{"formula": "SnSi4Ge5", "sg": "#119", "case": "-1.2% biaxial strain parallel to (001)", "xc": "PET-OMat-S (machine-learned potential)", "remark": "without LO-TO splitting", "ω_max(Γ) [cm-1]": 394}
{"formula": "SnGe2SiO8", "sg": "#6", "xc": "rigid-ion Morse (force field)", "remark": "without LO-TO splitting", "ω_max(Γ) [cm-1]": 957}
{"formula": "ScBiFe2O6", "sg": "R3", "xc": "MACE-MPA-0 (machine-learned potential)", "remark": "without LO-TO splitting", "ω_max(Γ) [cm-1]": 569}
{"formula": "K3NaTe2O8", "sg": "P-3m1", "xc": "GGA-PBEsol", "remark": "without LO-TO splitting", "ω_max(Γ) [cm-1]": 818}
{"formula": "Au2CuClBr2", "sg": "#156", "xc": "DFT-LDA", "remark": "without LO-TO splitting", "ω_max(Γ) [cm-1]": 200}
{"formula": "Zr5Te2Se2", "sg": "#12", "xc": "MACE-MPA-0 (machine-learned potential)", "remark": "without LO-TO splitting", "ω_max(Γ) [cm-1]": 191}
{"formula": "LiC6", "sg": "P6/mmm", "case": "-1.5% biaxial strain in the (0001) plane", "xc": "PET-OMAD-S (machine-learned potential)", "remark": "without LO-TO splitting", "ω_max(Γ) [cm-1]": 1491, "observed": "unstrained LiC6 (P6/mmm): highest zone-centre phonon 1595 cm⁻¹ (Raman)"}
{"formula": "Cu3Pb", "sg": "#187", "xc": "MACE-MPA-0 (machine-learned potential)", "remark": "without LO-TO splitting", "ω_max(Γ) [cm-1]": 189}
{"formula": "GeSi2", "sg": "#164", "xc": "PW91", "remark": "without LO-TO splitting", "ω_max(Γ) [cm-1]": 486}
{"formula": "Ta3Mo2CrN6", "sg": "#156", "xc": "MACE-MPA-0 (machine-learned potential)", "remark": "without LO-TO splitting", "ω_max(Γ) [cm-1]": 534}
{"formula": "In2BiSbTe4", "sg": "#12", "xc": "PET-MAD-S 1.6 (machine-learned potential)", "remark": "without LO-TO splitting", "ω_max(Γ) [cm-1]": 122}
{"formula": "YCoGa5", "sg": "#123", "xc": "GGA-PBE", "remark": "without LO-TO splitting", "ω_max(Γ) [cm-1]": 245}
{"formula": "SnSi2Ge3", "sg": "I-4m2", "case": "+3% biaxial strain in the (001) plane, other dimensions held", "xc": "DFT-LDA", "remark": "without LO-TO splitting", "ω_max(Γ) [cm-1]": 371}
{"formula": "ZrSiC2", "sg": "#186", "case": "-2.25% uniaxial deformation along [0001]", "xc": "r2SCAN+D3(BJ)", "remark": "without LO-TO splitting", "ω_max(Γ) [cm-1]": 859}
{"formula": "MgHfSi", "sg": "#194", "xc": "PET-MAD-S 1.6 (machine-learned potential)", "remark": "without LO-TO splitting", "ω_max(Γ) [cm-1]": 390}
{"formula": "SrTiO3", "sg": "R3m", "xc": "GGA-PBE", "remark": "without LO-TO splitting", "ω_max(Γ) [cm-1]": 542, "observed": "SrTiO3 (cubic perovskite, Pm-3m): highest zone-centre phonon 546.1 cm⁻¹ (single crystal, 300 K, FTIR reflectivity)"}